First-principles data

* Li2LaSi2C (I4/mmm): DFT-PBEsol cell volume per atom 17.4 A^3/atom
* CrTiSbO$_{6}$ (Cmm2): r2SCAN+U cell volume per atom 10.7 A^3/atom
* HfTe (P4/nmm): r2SCAN+D3 cell volume per atom 24.6 A^3/atom
* ZrNF (P2$_{1}$/c): r2SCAN+rVV10 cell volume per atom 12.6 A^3/atom
* NbMo2Si6 (C222): DFT-r2SCAN cell volume per atom 13.7 A^3/atom
* PbCu$_{4}$Co$_{6}$Mn$_{2}$O$_{16}$ (C2/m): r2SCAN+U cell volume per atom 11.2 A^3/atom
* Hf2TiTa5Au2 (Pmma): DFT-r2SCAN cell volume per atom 18.4 A^3/atom
* WRh$_{7}$ (Fm$\bar{3}$m): DFT-r2SCAN cell volume per atom 13.9 A^3/atom
* Zn$_{2}$PCl (I$\bar{4}$2d): r2SCAN+rVV10 cell volume per atom 21.5 A^3/atom
* CsCl-type MnHg (Pm-3m): DFT-r2SCAN cell volume per atom 18.2 A^3/atom [measured: volume 18.38 Å³/atom (diffraction)]
* BaYHO2 (P3221): DFT-r2SCAN cell volume per atom 16.6 A^3/atom
* CaSb$_{2}$Br$_{2}$ (R$\bar{3}$m): vdW-DF3-opt2 cell volume per atom 33.8 A^3/atom